cubic perovskite barium tin oxide, yttrium substitutional on tin (Y_Sn), 1 out of 8 by HSE (remark: doubtful: the moment doesn't fit the electron count, so bands are partly filled on this k-mesh) → computed largest gap near EF 3.261 eV, computed highest occupied to lowest unoccupied eigenvalue gap 0.000 eV, M_tot per cell 0.501 μ_B, maximum atom-resolved spin moment 0.056 μ_B [measured: undoped BaSnO3 (cubic perovskite, Pm-3m): band gap 2.95 eV (single crystal, optical transmission)]
NiSbTe (P213) by PBEsol+DMFT → largest long-lived d-shell local moment in the paramagnetic state 0.088 μ_B, largest instantaneous d-shell magnetic moment 0.995 μ_B, QP mass enhancement 1.215
CeOsSi3 (I4mm) by HSE → computed band gap 0.00 eV
Ni3GeSi2 (P21/m), neutral Ge-on-Ni antisite (next to 1 Ge, 4 Ni and 5 Si), 24-atom cell by GGA-PBEsol → DOS near EF (about ±0.4 eV) 0.423 states/eV per atom